First-principles data

Formula, Space group, System, Theory, Density of states N(E) averaged over approximately E_F ± 0.2 eV [states/eV per atom], ⟨v_F⟩ [10⁵ m/s], Spin polarisation in the vicinity of the Fermi level [%], Maximum spin magnetic moment on a single atom [Bohr magnetons], experimental value
rhombohedral NiFe, "R-3m, rhombohedral", "ε_biax = +1.5% in the (0001) plane, all other strains zero", r²SCAN, 0.909, 3.652, -70.79, 2.874, "unstrained NiFe (alloy, Fm-3m): ordered moment 2.6 μB (for Fe, neutron diffuse scattering)"